B3 AlP, (110) facet, film 5.8 angstroms in thickness / HSE06@PBE / theoretical minimum direct band gap: 1.272 eV; vs measured: bulk AlP (F-43m): smallest direct gap 3.6 eV (298 K, at zone centre)
Zn3S2Se (P3m1, #156), (11-20) facet, film 5.8 angstroms in thickness / PBE+D3(BJ) / theoretical minimum direct band gap: 2.340 eV
Sn2SSe3 (P21/m, #11), 2D sheet, 3-layer stack / rev-vdW-DF2 / theoretical minimum direct band gap: 0.728 eV
In4Te2SeS (Pm, #6), 2D sheet, 1-layer slab / HSE06@PBE / theoretical minimum direct band gap: 2.149 eV
In3As2Sb (I-4m2, #119), (100) facet, film 6.6 angstroms in thickness / SCAN / theoretical minimum direct band gap: 0.782 eV
zinc-blende GaAs, (110) facet, film 6.0 angstroms in thickness / PBE / theoretical minimum direct band gap: 0.915 eV; vs measured: bulk GaAs (zincblende, F-43m): band gap 1.43 eV
AlPS4 (I-4, #82) / HSEsol / theoretical minimum direct band gap: 3.620 eV
In2TeSe (R3m), sheet, 3 layers / HSE06@PBE / theoretical minimum direct band gap: 1.046 eV
Cs2NaBr3 (P-3m1, #164), (11-20) facet, film 9.5 angstroms in thickness / HSE06@PBE / theoretical minimum direct band gap: 4.975 eV
GaAlAs2, (11-20)-oriented film, ~8 Å slab cut parallel to {110} of the cubic parent structure, with Sb occupying the outermost As sites / PBEsol / theoretical minimum direct band gap: 0.887 eV
Sc3InN4 (C2/m, #12), (010) facet, film 6.4 angstroms in thickness / PBE / theoretical minimum direct band gap: 1.089 eV
SnSi2 (P3m1), (11-20) surface, 4.1 Å film, hydrogen-capped / HSE06@PBE / theoretical minimum direct band gap: 2.679 eV
Pb2SeTe (P-1, #2), (001) facet, film 21.8 angstroms in thickness / HSE06@PBE / theoretical minimum direct band gap: 0.875 eV; vs measured: bulk PbSe0.5Te0.5 (alloy, Fm-3m): band gap 0.3 eV (300 K, optical gap)
YSc2N3 (P-3m1, #164) / PBE (remark: doubtful: the gap is so narrow that the bands may be crossed or inverted) / theoretical minimum direct band gap: 0.756 eV
BaCdAsF (P4/nmm, #129) / rSCAN / theoretical minimum direct band gap: 1.294 eV
PbSiC2 (R3m) / HSE06@PBE / theoretical minimum direct band gap: 1.480 eV
wurtzite MgTe, (11-20) facet, film 16.0 angstroms in thickness / HSE06@PBE / theoretical minimum direct band gap: 3.392 eV; vs measured: bulk MgTe (β, wurtzite, P63mc): band gap 3.49 eV (direct)
wurtzite GeC, (10-10) facet, 8.4-Å-thick slab passivated with hydrogen / PBE+D3(BJ) / theoretical minimum direct band gap: 2.702 eV
Li2MgZrO4 (I-4m2, #119), (100) facet, film 6.3 angstroms in thickness / HSE06 / theoretical minimum direct band gap: 4.552 eV
6H-PbI2 (P3m1, #156) / HSE06@PBE / theoretical minimum direct band gap: 2.814 eV; vs measured: PbI2 (P-3m1): band gap 2.55 eV
wurtzite InP (P63mc, #186) / LDA / theoretical minimum direct band gap: 0.643 eV; vs measured: InP (P63mc): band gap 1.42 eV (nanostructure, 300 K, photoluminescence)
B2NP (R3m, #160), (11-20) facet, film 8.7 angstroms in thickness / HSEsol / theoretical minimum direct band gap: 1.864 eV
SnGeO4 (P-421m, #113), (001) facet, film 6.1 angstroms in thickness / PBE+D3(BJ) / theoretical minimum direct band gap: 1.406 eV
HfSnS4 (C2/m, #12), 2D sheet, 2-layer stack / PBEsol / theoretical minimum direct band gap: 0.836 eV
GaAl3O6 (R-3, #148) / PBE0@PBE / theoretical minimum direct band gap: 7.346 eV; vs measured: GaAl3O6 (alloy, R-3c): band gap 7.88 eV (film, XPS energy-loss onset)
lonsdaleite (C) (P63/mmc), (0001) surface, 6.2 Å film, hydrogen-capped / non-SCC DFTB+LJ (tight binding) / theoretical minimum direct band gap: 8.521 eV; vs measured: bulk C (diamond, Fd-3m): smallest direct gap 7.4 eV (298 K)
β-Ge3N4 (P63/m), (0001) surface, 4.6 Å film / PBE / theoretical minimum direct band gap: 0.509 eV
SnSSe (I41md, #109), (110) facet, film 7.9 angstroms in thickness / PBEsol / theoretical minimum direct band gap: 0.688 eV
GeSiO4 (P-421m) / PBEsol / theoretical minimum direct band gap: 2.982 eV
ZnSnPAs (R3m, #160), (11-20) facet, film 4.1 angstroms in thickness / PBE / theoretical minimum direct band gap: 1.347 eV
HfSnO4 (Cmmm, #65), (100) facet, film 6.8 angstroms in thickness / HSE06@PBE / theoretical minimum direct band gap: 3.476 eV
AlAs, (110) film, about 10 Å thick, with P for the outermost As / HSE06+D3(BJ) / theoretical minimum direct band gap: 1.953 eV